We ran DD-PBE0 on Cd2CaK2Te4 (No. 12) and found that its calculated Eg^dir is 2.317 eV. When ordered NaSn0.5Ge0.5I3 (No. 146) is calculated with EV93, the calculated Eg^dir is 1.349 eV. When rock-salt barium monoxide (No. 225) (+1% biaxial strain in the (110) plane) is calculated with DD-r2SCANH, the calculated Eg^dir is 4.182 eV. Experimentally, unstrained BaO (NaCl type, Fm-3m) has a smallest direct gap of 3.98 eV (single crystal, 2 K, direct gap at X point). We ran DFT-PBEsol on AlBP2 (No. 156) (at 3 GPa) and found that its calculated Eg^dir is 1.287 eV. We ran DFT-HSE06 on PbSbNO2 (No. 46) and found that its calculated Eg^dir is 1.423 eV and its hole effective mass (harmonic mean over directions) is 0.739 m_e. We ran evGW@r2SCAN on Zn2MgO3 (No. 139) (at 3 GPa) and found that its calculated Eg^dir is 5.466 eV. In experiments on Zn2MgO3 (alloy, P63mc), the band gap is 3.99 eV (film, optical transmission). When ordered Hg0.75Mg0.25S (No. 215) is calculated with MS1, the calculated Eg^dir is 0.705 eV. We ran LC-ωPBE+SOC on Al6BAs7 (No. 160) and found that its calculated Eg^dir is 5.460 eV. We ran r2SCAN+rVV10 on AuAgSr2O4 (No. 12) (-0.5% biaxial strain in the (100) plane) and found that its calculated Eg^dir is 1.252 eV. When AlGa2Sb3 (No. 186) is calculated with B3PW91, the calculated Eg^dir is 1.252 eV. We ran HSE12 on AlIn2Sb3 (No. 20) and found that its calculated Eg^dir is 1.130 eV. When Be2Si2P3Bi (C2) is calculated with DFT-HSE06, the calculated Eg^dir is 1.258 eV and the hole effective mass (harmonic mean over directions) is 0.330 m_e. We ran DFT-HSE06 on PbSiO4 (No. 13) and found that its calculated Eg^dir is 2.384 eV. We ran TPSSh on GaAl5SbAs5 (P3m1) (-4.5% biaxial strain in the (0001) plane) and found that its calculated Eg^dir is 0.920 eV, its energy relative to the unstrained structure is 51.89 meV per atom and its average in-plane normal stress (+ tensile, − compressive) is -8.113 GPa. We ran OFR2 on Al3BN2P2 (No. 115) and found that its calculated Eg^dir is 0.615 eV. We ran DD-r2SCANH on ZnCs2SiTe4 (No. 121) and found that its calculated Eg^dir is 2.921 eV.